Simulation summary

SnSi₂Ge₃ in Imm2, -1% [010] uniaxial strain
functional: DFT-PBEsol
remark: doubtful: the gap is so narrow that the bands may be inverted
directionally averaged hole effective mass (harmonic mean): 0.085 m_e

Mg₂AsI in P3m1
functional: DFT-PBEsol
CBM effective mass: 0.13 m_e

YHf₂V in Pmm2
functional: LDA (VWN)
total magnetic moment per atom: 0.28 μB/atom

MnRu in Amm2, using the MnNi cell parameters
functional: DFT-PBEsol
mean nearest-neighbour distance: 2.464 Å
mean bond length between the Ru site and its 12 nearest neighbours: 2.474 Å

Mn2ZrTiO6 in R3, +1.5% biaxial strain in the (0001) plane
functional: SevenNet-0 (machine-learned potential)
energy difference ΔE with respect to the unstrained lattice: 4.664 meV/atom
mean biaxial stress (tension positive): 4.114 GPa

NbMnB₄ in Pmmm, +3% [010] uniaxial strain
functional: SCAN
total magnetic moment per atom: 0.00 μB/atom

hexagonal InN
functional: DFT-HSE06
computed smallest valence-to-conduction band gap at the same k-point: 0.590 eV
experimental value: band gap 0.7 eV (photoluminescence)

BaAl₂ZrO₆ in P4/mmm
functional: DFT-PBEsol
mean atomic volume: 10.4 Å³/atom